First-principles data

formula  space group  case  functional  remark  calculated minimum vertical band gap [eV]  experimental value
GeBiSbSe4  -  sheet  HSE06@PBE  -  1.389  -
monoclinic HfO2  P21/c  -  HSE06  -  5.733  smallest direct gap 5.61 eV (monoclinic, powder, 300 K, diffuse reflectance)
Bi3GeSbSe7  #156  -  r2SCAN  -  0.537  -
ordered Ge0.25Si0.75  #160  -  HSE06@PBE  -  1.772  -
O5SnW  #25  -  PBE  -  1.414  -
ordered Sn0.5Si0.5O2  #65  -  HSE03  -  3.739  -
příbramite (copper antimony diselenide)  -  biaxially strained by -2% in the (010) plane  PBE  -  0.544  -
NaLaHfTiO6  F-43m  -  AM05  -  2.414  -
ferroelectric sodium nitrite  -  ε = +1.6% along [010], all other strain components zero  GW (G₀W₀@PBE)  -  6.810  unstrained NaNO2 (Imm2): optical gap 3.14 eV (293 K)
Ga4PAsSb2  P1  -  rSCAN  doubtful: the gap is so narrow that the bands may be crossed or inverted  0.057  -
In2GaAlN4  P3m1  +1.5% biaxial strain in the (11-20) plane  HSE06@PBE  -  1.326  -
In2Y3Al3N8  Pm  -  HSE06@PBE  -  2.329  -
PbTe2Zn  #156  -  HSE06@PBE  -  1.786  -
Ga3Al3NAs5  Pmm2  -  r2SCAN  -  0.922  -
O6PbSrTi2  #123  -  HSE06  -  3.373  -
zinc-blende AlP  F-43m  +1% biaxial strain in the (001) plane  GW (G₀W₀@PBE)  -  4.047  unstrained AlP (zincblende, F-43m): smallest direct gap 3.63 eV (at zone centre, extrapolated to 0 K)
trigermanium tetranitride  #220  -  PBE  -  1.629  -
Cs2GeCl3I3  R3m  -0.75% uniaxial strain along [0001]  HSE06  -  1.097  -
Cd3Mg4S4Se3  #160  -  LDA  -  1.256  -
strontium hafnium sulfide  #99  -  GW (G₀W₀@PBE)  -  2.106  -
Pb2TiHfO6  P4/mmm  -  LDA  -  1.609  -
tungsten(IV) sulfide  -  ultrathin sheet, both in-plane lattice constants changed by +1.2%  LDA  -  1.829  -
zincblende Si0.5Ge0.5  #216  biaxially strained by +2.4% in the (110) plane  GFN1-xTB (tight binding)  -  1.658  -
GeHf2N4  #11  -  HSE06  -  2.574  -